First-principles data

According to GGA-PBEsol, the (11-20) surface of W2MoTaN4 (P3m1) (5.8 Å film) has a work function of 4.29 eV. According to r²SCAN+rVV10, a (11-20)-oriented surface of ordered In0.5Al0.5P (R3m) (6.0 Å film) (remark: doubtful: it includes the strain energy of another functional's geometry) has a surface energy of 0.99 J/m2. According to LDA+SOC, a sheet of orthorhombic GeS (Pnma) (2 layers) has an electron affinity of 3.77 eV. When GeS (Pnma) is measured, the electron affinity is 4.11 eV (photoemission ionisation energy minus band gap). According to GGA-PBE, Au1 Ga3 Hf1 Zr1 (R3m) has a lattice constant a of 5.327 Å and a lattice constant c of 13.02 Å.